DFT results

hybrid DFT (HSE06) gives ZnTiNb2O8 (P2) a theoretical electronic band gap of 4.17 eV. r2SCANh predicts that SnNa4O4 (P-1, no. 2) has a theoretical electronic band gap of 3.59 eV. Experiment gives SrGeO3 (cubic perovskite, Pm-3m) a band gap of 2.8 eV. hybrid DFT (HSE06) gives SrGeO3 (P-1, no. 2) a theoretical electronic band gap of 5.11 eV. hybrid DFT (HSE06) predicts that WBi6O12 (R-3, no. 148) has a theoretical electronic band gap of 3.42 eV.